Computed values

According to optB86b-vdW, FeSi-type PtAl has a ΔE_f of -1.0 eV atom⁻¹. In experiments on it, the formation enthalpy is -47.95 kcal/mol (298 K).
According to HSE06+D3, NbPt3 (space group P2_1/m) has a ΔE_f of -0.8 eV atom⁻¹.
According to RPBE, tetragonal CsAuBr3 perovskite (space group I4/mmm) has a ΔE_f of -0.9 eV atom⁻¹.
At the vdW-DF2 level, matlockite-type lead fluorobromide shows a ΔE_f of -1.9 eV atom⁻¹.
According to optB86b-vdW, LiSrAlF6 (space group P-31c) has a ΔE_f of -3.7 eV atom⁻¹.
According to PBEsol, Ag3PO4 (space group P-43n) has a ΔE_f of -1.1 eV atom⁻¹. Measurements on it find a formation enthalpy of -988.31 kJ/mol.
According to r2SCAN-L, B2 RuGa (space group Pm-3m) has a ΔE_f of -0.3 eV atom⁻¹. In the lab, it shows a formation enthalpy of -70.8 kJ/mol (give or take 0.024, by direct synthesis calorimetry).
At the vdW-DF2 level, CsCl-type thallium chloride shows a ΔE_f of -1.3 eV atom⁻¹. In the lab, it shows a formation enthalpy of -204.1 kJ/mol (298 K).
According to vdW-DF3-opt2, NaCl-type ytterbium monoselenide has a ΔE_f of -2.0 eV atom⁻¹. Experimentally, it has a formation enthalpy of -443.9 kJ/mol (298 K, mean of second and third law, EuSe thermal functions used, Knudsen weight loss).
According to RPBE, Mg3Sb2 (space group P-3m1) has a ΔE_f of -0.4 eV atom⁻¹. Experimentally, Mg3Sb2 (P-3m1) has a formation enthalpy of -300 kJ/mol (hexagonal, 298 K).
At the revPBE+D3 level, fluorite-type strontium chloride shows a ΔE_f of -2.7 eV atom⁻¹. As measured, SrCl2 (Fm-3m) has a formation enthalpy of -828 kJ/mol.
At the r2SCAN+D3 level, rhombohedral boron carbide shows a ΔE_f of 0.0 eV atom⁻¹. Measurements on it find a formation enthalpy of -71.1 kJ/mol (298.15 K).